Simulation summary

## CaBi2O4 (C2/m), (001) surface
r2SCAN+rVV10 results
ionization potential: 5.83 eV

## tetragonal CuCr2O4 (I41/amd), (110) surface
r2SCAN results
ionization potential: 4.91 eV

## AlAsO4 (I41md), (100) surface
r2SCAN results
ionization potential: 8.14 eV

## Sr4Zr3O10 (I4/mmm), (001) surface
r2SCAN results
ionization potential: 4.60 eV

## Cu4Mo5O17 (P-1), (100) surface
r2SCAN results
ionization potential: 5.84 eV

## Ba3Sb2O8 (R-3m), (10-11) surface
r2SCAN results
ionization potential: 4.83 eV

## dimer-phase Cs3Sb2I9, (0001) surface
r2SCAN results
ionization potential: 5.46 eV
experimental value: Cs3Sb2I9 (P-3m1): ionisation energy = 5.6 eV (film, photoelectron spectroscopy)

## CuBSeS (Cc), (010) surface
r2SCAN results
ionization potential: 5.35 eV

## Sr2Cu2O5 (Pna21), (110) surface
r2SCAN+U+rVV10 results
ionization potential: 4.21 eV

## Sr2MgP2 (Cmc21), (130) surface
r2SCAN+rVV10 results
ionization potential: 3.40 eV

## CuBeGaSe3 (Cm), (010) surface
r2SCAN+rVV10 results
ionization potential: 5.38 eV

## Ca3ZrSi2O9 (P21/c), (10-2) surface
r2SCAN results
ionization potential: 5.57 eV

## In2GeSe (I-42d), (110) surface
r2SCAN results
ionization potential: 4.97 eV

## BaSc2F8 (C2), (201) surface
r2SCAN results
ionization potential: 9.26 eV

## Al2GeTe (I-42d), (110) surface
r2SCAN+rVV10 results
ionization potential: 5.05 eV

## BaSiP2 (C2/c), (001) surface
r2SCAN results
ionization potential: 4.40 eV